DFT results

We ran PET-OMAD-S (machine-learned potential) on trigonal ordered Si0.5Ge0.5 (P3m1, #156) (+2% axial strain in the [0001] direction) (remark: without LO-TO splitting) and found that its highest zone-center phonon frequency is 470 cm-1. Experiment gives Si0.5Ge0.5 (diamond-type random alloy, Fd-3m) a highest zone-centre phonon of 490 cm⁻¹ (film, 300 K, Raman scattering).